Simulation summary

Measurements on MgO (periclase, Fm-3m) at ambient pressure find a density of 3.58 g/cm³ (298 K). Measurements on MgO (rock salt, Fm-3m) at ambient pressure find a = 4.2 Å (powder XRD).
Q: What does PBEsol give for periclase (magnesia) (pressurized to 3 GPa)?
A: The lattice constant a is 4.191 Å, the density is 3.638 g/cm³, the mean distance to the nearest neighbour is 2.095 Å, the shortest distance from Mg to its first shell of neighbours is 2.095 Å, the longest distance from Mg to its first shell of neighbours is 2.095 Å and the change in volume is -1.820 %.

Experiment gives GaN (wurtzite, P63mc) at ambient pressure a = 3.189, c = 5.185 Å (298 K) and a density of 6.1 g/cm³ (300 K).
Task: estimate the PBEsol result for wurtzite gallium(III) nitride (pressurized to 6 GPa).
Answer: lattice constant a 3.152 Å, lattice constant c 5.136 Å, density 6.295 g/cm³, mean distance to the nearest neighbour 1.927 Å, shortest distance from N to its first shell of neighbours 1.927 Å and longest distance from N to its first shell of neighbours 1.933 Å